{"formula": "C10H10Cl2HgN6O2", "sg": "P-1", "case": "at 4.5 GPa", "xc": "HSE06+D3(BJ)", "calculated band gap Eg [eV]": 3.1}
{"formula": "Ni2AuIn", "sg": "P4/mmm", "xc": "rSCAN", "calculated band gap Eg [eV]": 0.0}
{"formula": "Pt4Zr3Sb2As2", "sg": "I-42m", "xc": "B1WC", "calculated band gap Eg [eV]": 1.2}
{"formula": "CuLaSb2O7Cl", "sg": "P4/mmm", "case": "at 6 GPa", "xc": "HSE06", "calculated band gap Eg [eV]": 0.0}
{"formula": "Sn3MgC", "sg": "Pm-3m", "xc": "HSE06", "calculated band gap Eg [eV]": 0.0}
{"formula": "Y2NBi", "sg": "P4/nmm", "case": "+4.5% shear strain between [100] and [001]", "xc": "vdW-DF-C09", "calculated band gap Eg [eV]": 0.0}
{"formula": "Pd5MoTe", "sg": "P4/mmm", "case": "on the lattice of CrPd5Te", "xc": "TM", "calculated band gap Eg [eV]": 0.0}
{"formula": "rhombohedral TaBiBa2O6", "case": "at 12 GPa", "xc": "PBEsol", "calculated band gap Eg [eV]": 2.2, "measured": "TaBiBa2O6 (R-3): band gap 3.2 eV (film, 40 nm, optical absorption)"}